Computed values

crystal, symmetry, system, method, remark, result, observed
triclinic ZnScGaS3Te, "P1, triclinic", -, DFT-r2SCAN, -, heat of formation -1.10 eV atom⁻¹, -
cubic HfPdAgIn, "F-43m, cubic", -, PET-OMAD-S (machine-learned potential), -, G_VRH 33.56 GPa; polycrystalline Young's modulus (Hill) 92.84 GPa; C11 147.4 GPa; C12 125.3 GPa; C44 67.57 GPa; Hill-averaged Poisson ratio 0.383, -
tetragonal BeAg2PbSe4, "I-4, tetragonal", -, PET-OMat-S (machine-learned potential), -, B_0 48 GPa, -
orthorhombic NbAuLi, "Cmme, orthorhombic", 6 GPa, PET-OMat-S (machine-learned potential), -, atomic volume 15.4 Å³ per atom, -
tetragonal Cd2GeSiP4, "I-4, tetragonal", -, r2SCAN+SOC, -, conduction-band effective mass 0.26 m0, -
BaHfAs2, R-3m, -, DFT-PBEsol, -, lowest optical phonon frequency at Γ (imaginary shown as negative) 83.77 cm-1, -
IrRh2Ga3, P4/mmm, -, DFT-r2SCAN, -, unit-cell edge length a 3.008 Å; c 9.044 Å; density 12.32 g/cc; ⟨d_NN⟩ 2.602 Å, -
cubic Ba2TaNbO6, "Fm-3m, cubic", -, PET-OMAD-S (machine-learned potential), -, atomic volume 13.6 Å³ per atom, -
tetragonal AgGaSiSe4, "I-4, tetragonal", -, DFT-r2SCAN, -, density 4.846 g/cc; ⟨d_NN⟩ 2.360 Å; unit-cell edge length a 5.975 Å; c 10.01 Å; mean distance d_avg of the 4 nearest atoms from the Ag site 2.651 Å, "AgGaSiSe4 (orthorhombic): density = 5.003 g/cm³ (180 K, calculated from X-ray cell)"
V2Ir3In, P4/mmm, -, DFT-HSE06, -, density of states within about 0.4 eV of the Fermi energy 0.694 states/eV per atom, -
tetragonal Ta2Se, "P4/nmm, tetragonal", (001) plane strained biaxially by +1%, SCAN+rVV10, -, atomic volume 19.0 Å³ per atom, unstrained Ta2Se (P4/nmm): volume = 18.67 Å³/atom (diffraction)
cubic CsKSe, "F-43m, cubic", -, DFT-PBEsol, -, static k value 6.9, -
Pb4CaTe5, I4/mmm, -, DFT-r2SCAN, -, heat of formation -0.79 eV atom⁻¹, -
orthorhombic Zn2ZrO4, "Imma, orthorhombic", -, DFT-PBEsol, -, heat of formation -2.24 eV atom⁻¹, -
rhombohedral CaMnF6, "R-3, rhombohedral", -, DFT-HSE06, without LO-TO splitting, highest phonon wavenumber at q = 0 (without LO–TO splitting) 653 cm-1, -
rhombohedral Al6Ge5, "R-3c, rhombohedral", -, evGW0@r2SCAN, -, calculated smallest direct gap 1.034 eV, -
rhombohedral Ga5N2As3, "R3m, rhombohedral", -, r2SCAN+D3(BJ), -, heat of formation -0.20 eV atom⁻¹, -
orthorhombic K3RbCl4F4, "Amm2, orthorhombic", -, DFT-PBEsol, -, aggregate compressional wave velocity V_P 3.629 km s⁻¹; transverse acoustic velocity v_T in polycrystalline form 1.809 km s⁻¹; elastic-constant Debye temperature T_D 214.6 K, -
Ti2S, P63/mmc, -, r2SCAN+SOC, -, density of states within about 0.2 eV of the Fermi energy 0.691 states/eV per atom, -
orthorhombic Ba2Pt3Ga, "Pmm2, orthorhombic", -, DFT-PBEsol, -, heat of formation -0.68 eV atom⁻¹, -
tetragonal EuAgSeF, "P4/nmm, tetragonal", uniaxially strained by +3% along [110], DFT-PBEsol, -, lowest optical phonon frequency at Γ (imaginary shown as negative) 47.83 cm-1, -
InGa3P3As, Amm2, -1% uniaxial strain along [001], GFN1-xTB (tight binding), -, atomic volume 23.3 Å³ per atom, -
orthorhombic Rb2PtSe2, "Immm, orthorhombic", (100) plane strained biaxially by +1.2%, DFT-r2SCAN, -, atomic volume 30.1 Å³ per atom, -
HfGeSe4, I41/a, -1.2% uniaxial strain along [100], SevenNet-0 (machine-learned potential), -, atomic volume 23.1 Å³ per atom, -
hexagonal NdCuSi, "P6_3/mmc, hexagonal", -, PBEsol+U, -, density of states within about 0.2 eV of the Fermi energy 0.501 states/eV per atom; spin polarization ratio near the Fermi energy 42.02 %; highest spin magnetic moment among all atomic sites 3.030 μB, -
MgVO3, Cmcm, -, HISS, -, transverse acoustic velocity v_T in polycrystalline form 3.688 km s⁻¹; elastic-constant Debye temperature T_D 516.1 K, -
SbPSe, Immm, -, DFT-r2SCAN, -, lowest optical phonon frequency at Γ (imaginary shown as negative) -71.29 cm-1, -
CsTlCu2Br3Cl, P1, +2.4% biaxial strain in the (001) plane, DD-RSH-CAM+SOC, -, calculated bandgap energy 5.18 eV, -
cubic MgLa2Al, "Fm-3m, cubic", -, DFT-PBEsol, without LO-TO splitting, highest phonon wavenumber at q = 0 (without LO–TO splitting) 205 cm-1, -
Cd4SeTe3, Pm, -1% biaxial strain in the (001) plane, DFT-r2SCAN, -, lowest optical phonon frequency at Γ (imaginary shown as negative) 26.84 cm-1, -
monoclinic RbKTl2Au4Te4, "C2/m, monoclinic", -, DFT-PBEsol, -, B_0 35 GPa, -
Sn4ZrS5Se5, P3m1, -, HSE06+D3(BJ), doubtful: it includes the strain energy of another functional's geometry, heat of formation -0.75 eV atom⁻¹, -